First-principles data

NbIr (Pnma) by HISS => atomic volume 15.8 Å3/atom; vs measured: NbIr (P4/mmm): volume = 15.67 Å³/atom (diffraction)
Co2Pt2Ni3 (C2/m), ε_[010] = +0.8%, uniaxial by HSE06 (remark: doubtful: it relaxed to a cell whose proportions differ from the given one's by over 8%) => atomic volume 13.0 Å3/atom
W2RuCo2Si4 (P3m1) by HSE03+SOC => atomic volume 14.3 Å3/atom
Hf5Ga3 (P4/mmm) by r2SCAN => atomic volume 19.2 Å3/atom; vs measured: Hf5Ga3 (P63/mcm): volume = 19.48 Å³/atom (diffraction)
ordered Ba0.25Sr0.25Ca0.5S2 (P422) by SevenNet-l3i5 (machine-learned potential) => atomic volume 23.6 Å3/atom
Cu4HfGeO8 (C2/m) by r2SCAN => atomic volume 10.8 Å3/atom
BaCo2Si (P63/mmc), (0001)-plane biaxial strain: -2.4% by LDA (remark: doubtful) => atomic volume 18.0 Å3/atom
Mg2Pt4B (Cmmm) by PBEsol => atomic volume 14.8 Å3/atom
HgCd2S2Se (R3m) by HSE06 => atomic volume 26.9 Å3/atom
La6HfSc2 (C2/m), ordered, space group C2/m, 67% unlike pairs by SevenNet-0 (machine-learned potential) => atomic volume 32.1 Å3/atom
Ga2Al6P6BiSb (Cm), pressurized to 1 GPa by PBEsol => atomic volume 22.3 Å3/atom
GdCoC2 (Cc) by r2SCAN => atomic volume 12.2 Å3/atom
ordered Sr2Ir2GaSi0.5Ge0.5 (I4mm) by HSE06 => atomic volume 23.4 Å3/atom
WAs2 (tungsten diarsenide) (Cmc21), ε_[001] = -1.5%, uniaxial by PET-MAD-S 1.6 (machine-learned potential) => atomic volume 17.1 Å3/atom
Ba2MgUO6 (Fm-3m) by r2SCAN => atomic volume 14.8 Å3/atom
PdCu5Sn2 (Pmm2) by r2SCAN => atomic volume 14.4 Å3/atom